{"compound": "alpha-elemental tantalum", "method": "BLYP", "polycrystalline shear modulus G [GPa]": 50.3, "tensile modulus (isotropic) [GPa]": 138, "isotropic transverse contraction ratio": 0.374, "elastic constant C11 [GPa]": 242, "elastic constant C12 [GPa]": 153, "elastic constant C13 [GPa]": 153, "observed": "shear modulus 68.34 GPa (298 K, average of experimental values), Young's modulus 186 GPa (wire), Poisson's ratio 0.35 (body-centered cubic), C11 267 GPa (single crystal, 300 K), C12 157.4 GPa (single crystal, 298 K)"}
{"compound": "LuIr2", "space_group": "Fd-3m", "method": "BEEF-vdW, with its ensemble's spread", "formation energy per atom [eV atom⁻¹]": -0.78}
{"compound": "cubic silicon hexaboride", "method": "r²SCAN+rVV10", "remark": "from a calculation that gave no moduli", "elastic constant C11 [GPa]": 421, "elastic constant C12 [GPa]": 23.5, "elastic constant C13 [GPa]": 23.5, "elastic constant C33 [GPa]": 421, "elastic constant C44 [GPa]": -13.7, "elastic constant C66 [GPa]": -13.7}
{"compound": "santarosaite (copper(II) metaborate)", "method": "r²SCAN+rVV10, with HSE06's ε∞", "low-frequency dielectric constant": 5.8, "observed": "static permittivity 5.3 (tetragonal, ceramic, 293 K, terahertz time domain spectroscopy)"}
{"compound": "hexagonal perovskite Nb4Ba5O15", "method": "DFT (PBEsol)", "remark": "of the electrons alone, at long wavelengths", "refraction index": 2.27, "birefringence": 0.138}
{"compound": "orthorhombic Rh2S3 (dirhodium trisulfide)", "space_group": "Pbcn", "method": "DFT (PBEsol)", "V/N [A^3/atom]": 15.3, "observed": "volume 15.54 Å³/atom (diffraction)"}
{"compound": "triclinic disilver dimolybdate", "system": "on the r2SCAN+rVV10 structure", "method": "DFT (r2SCAN)", "remark": "of the electrons alone, at long wavelengths", "refraction index": 2.39, "birefringence": 0.254}
{"compound": "orthorhombic NiLa3", "space_group": "Pnma", "method": "DFT (LDA)", "V/N [A^3/atom]": 27.0}
{"compound": "MoI2", "space_group": "Cmce", "method": "r²SCAN+D4", "μ_spin(Mo) [Bohr magnetons]": 0.00}
{"compound": "orthorhombic disilver sulfate", "method": "RPBE", "a-axis length [Å]": 5.592, "cell parameter along the b axis [Å]": 11.873, "c-axis lattice parameter [Å]": 15.579, "observed": "a = 5.796, b = 10.224, c = 12.667 Å (diffraction, on the paper's own axes)"}
{"compound": "Rh (elemental rhodium)", "method": "DFT (PBEsol)", "a-axis length [Å]": 3.780, "observed": "a = 3.803 Å (296 K, X-ray diffraction)"}
{"compound": "antifluorite dipotassium monoxide", "space_group": "Fm-3m", "method": "PBE0", "a-axis length [Å]": 6.389, "observed": "a = 6.436 Å (anti-fluorite, 298 K)"}
{"compound": "wurtzite beryllium monoxide", "space_group": "P63mc", "method": "r²SCAN0", "formation energy per atom [eV atom⁻¹]": -3.04, "observed": "formation enthalpy -610.9 kJ/mol (298 K)"}
{"compound": "cubic lithium iodide", "method": "r²SCAN+D4", "elastic constant C33 [GPa]": 38.2, "elastic constant C44 [GPa]": 16.2, "elastic constant C66 [GPa]": 16.2, "observed": "C44 13.5 GPa (300 K)"}
{"compound": "mixed-valence perovskite AuCsBr3", "method": "MS2", "V/N [A^3/atom]": 34.6}
{"compound": "antiferroelectric orthorhombic lead hafnium oxide", "method": "r²SCANh", "calculated minimum direct band gap [eV]": 3.91, "observed": "band gap 3.4 eV (perovskite, optical measurement)"}
{"compound": "Ba6BiB3S12", "space_group": "P21/c", "method": "DFT (r2SCAN)", "a-axis length [Å]": 12.995, "cell parameter along the b axis [Å]": 21.236, "c-axis lattice parameter [Å]": 8.482, "β angle [°]": 101.84}
{"compound": "1T-platinum disulphide", "method": "r²SCAN-L", "formation energy per atom [eV atom⁻¹]": -0.42, "observed": "formation enthalpy -108.8 kJ/mol"}
{"compound": "LuAg2", "space_group": "I4/mmm", "method": "r²SCAN+D4", "a-axis length [Å]": 3.620, "c-axis lattice parameter [Å]": 9.086, "observed": "a = 3.628, c = 9.113 Å (MoSi2 type)"}
{"compound": "monoclinic NbS2Cl2", "space_group": "C2/m", "method": "RPBE", "remark": "it relaxed far from the starting structure", "V/N [A^3/atom]": 29.5, "observed": "volume 21.90 Å³/atom (diffraction)"}
{"compound": "ZnAs", "space_group": "Pbca", "system": "on the r2SCAN structure", "method": "CAM-B3LYP", "calculated band gap [eV]": 3.22, "observed": "band gap 0.9 eV (diffuse reflectance)"}
{"compound": "calcite-type iron(III) borate", "method": "rVV10", "a-axis length [Å]": 4.671, "c-axis lattice parameter [Å]": 14.607, "observed": "a = 4.628, c = 14.488 Å (calcite type, 298 K, X-ray powder diffraction)"}
{"compound": "hexagonal Sc5Si3", "space_group": "P63/mcm", "method": "revTPSS", "formation energy per atom [eV atom⁻¹]": -0.85, "observed": "formation enthalpy -719.1 kJ/mol (solute-solvent drop calorimetry at 1473 K)"}
{"compound": "gahnite (zinc aluminate)", "method": "DFT (r2SCAN)", "remark": "the highest polar mode's", "zone-center TO phonon frequency [cm⁻¹]": 657}